First-principles data

1. rhombohedral K$_{4}$FeOsRu$_{2}$O$_{12}$ [R3m, #160]: GAM calculated E$_{g}$ 0.00 eV
2. Pd5Cu2Sb [Fmmm], neutral Pd vacancy (site 1 of 3), 32-atom cell: r2SCAN DOS within ~0.4 eV of E$_{F}$ 0.489 states/eV per atom
3. hexagonal Ca$_{3}$NiIn$_{3}$Ge$_{2}$(10$\bar{1}$0) surface [P$\bar{6}$2m, #189], d$_{slab}$ = 18.9 Å: SG4 (remark: doubtful: it includes the strain energy of another functional's geometry) specific surface energy 1.03 J m-2
4. MoCo2Pt [I-4m2], (100) surface, 5.5 Å film: HSE06 magnetic moment per atom 1.02 μB per atom
5. cubic LuB$_{12}$ [Fm$\bar{3}$m, #225]: PBEsol average volume per atom 7.8 Å³/atom
6. monoclinic ordered PbS$_{0.25}$Se$_{0.25}$Te$_{0.5}$(010) surface [C2/m, #12], d$_{slab}$ = 8.8 Å: r2SCAN electron affinity χ 3.50 eV
7. orthorhombic MgZn$_{2}$O$_{3}$ [C222$_{1}$, #20], Cu replacing Mg (CuMg), on 1 of 8 sublattice sites: TPSSh calculated width of the largest electronic gap close to E$_{F}$ 1.658 eV, calculated gap between the highest occupied and lowest unoccupied levels 1.658 eV, net spin magnetic moment per cell 1 μ_B, maximum local spin moment 0.687 μ_B; vs observed: MgZn2O3 (alloy, P63mc): band gap 3.99 eV (film, optical transmission)
8. orthorhombic GdSn$_{2}$(010) surface [Cmcm, #63], d$_{slab}$ = 8.1 Å: v2-sregTM DOS within ~0.2 eV of E$_{F}$ 0.677 states/eV per atom, electron spin polarization in an energy window around E$_{F}$ -27.81 %, maximum local spin moment 6.878 μ_B
9. USiS [P4/nmm], (100) surface, 9.3 Å film: r2SCAN DOS within ~0.2 eV of E$_{F}$ 0.656 states/eV per atom, electron spin polarization in an energy window around E$_{F}$ 42.17 %, maximum local spin moment 2.418 μ_B
10. Au2AgZn4 [R-3m], (10-11) surface, 7.4 Å film: HSE06 work function 4.19 eV
11. monoclinic ZrSSe [P2/m, #10], neutral vacancy on the Zr sublattice (VZr) (next to 2 S and 4 Se), 24-atom supercell, elemental reference states: r²SCAN+D3(BJ) defect formation energy 7.66 eV
12. monoclinic V$_{7}$W$_{2}$Mo$_{2}$(001) surface [C2/m, #12], d$_{slab}$ = 5.7 Å: HSE06 DOS within ~0.2 eV of E$_{F}$ 0.734 states/eV per atom